Calculated properties

Within DFT-PBEsol, CrB-type vanadium monoboride (remark: without LO-TO splitting) is found to have a highest phonon wavenumber at q = 0 (without LO–TO splitting) of 801 1/cm.
Within DFT-PBEsol, Ba$_{3}$SiO (#74) (under an applied pressure of 6 GPa) (remark: without LO-TO splitting) is found to have a highest phonon wavenumber at q = 0 (without LO–TO splitting) of 369 1/cm.
Within DFT-r2SCAN, Lu$_{2}$PdAg (#123) (remark: without LO-TO splitting) is found to have a highest phonon wavenumber at q = 0 (without LO–TO splitting) of 126 1/cm.
Within r2SCAN+rVV10, Hf$_{2}$WS$_{3}$Te$_{3}$ (#156) (remark: without LO-TO splitting) is found to have a highest phonon wavenumber at q = 0 (without LO–TO splitting) of 323 1/cm.
Within HSEsol, NbRuPdCu (Pmmm) (remark: without LO-TO splitting) is found to have a highest phonon wavenumber at q = 0 (without LO–TO splitting) of 245 1/cm.
Within SevenNet-0 (machine-learned potential), Ca$_{2}$Cu (#139) (remark: without LO-TO splitting) is found to have a highest phonon wavenumber at q = 0 (without LO–TO splitting) of 183 1/cm.
Within r2SCAN+D3(BJ), CdBiSbF8 (Cm) (on the lattice of MgBiSbF8) (remark: without LO-TO splitting) is found to have a highest phonon wavenumber at q = 0 (without LO–TO splitting) of 566 1/cm.
hafnium disulphide (#62) was studied in DFT-r2SCAN (remark: without LO-TO splitting), where its highest phonon wavenumber at q = 0 (without LO–TO splitting) equals 367 1/cm. In experiments on HfS2 (P-3m1), the highest zone-centre phonon is 336 cm⁻¹ (single crystal, Raman scattering).
RuSi$_{2}$ (#140) (same cell size and shape as CoSi$_{2}$) was studied in DFT-r2SCAN (remark: without LO-TO splitting), where its highest phonon wavenumber at q = 0 (without LO–TO splitting) equals 550 1/cm.
Within PET-MAD-S 1.6 (machine-learned potential), GaAl$_{4}$N$_{2}$As$_{3}$ (#160) (ε$_{biax}$ = +1.5% in the (0001) plane) (remark: without LO-TO splitting) is found to have a highest phonon wavenumber at q = 0 (without LO–TO splitting) of 733 1/cm.
Within PET-MAD-S 1.6 (machine-learned potential), Hf$_{2}$Ti$_{3}$VN$_{6}$ (#164) (remark: without LO-TO splitting) is found to have a highest phonon wavenumber at q = 0 (without LO–TO splitting) of 602 1/cm.
TiCoPtAl (#119) was studied in DFT-r2SCAN (remark: without LO-TO splitting), where its highest phonon wavenumber at q = 0 (without LO–TO splitting) equals 365 1/cm.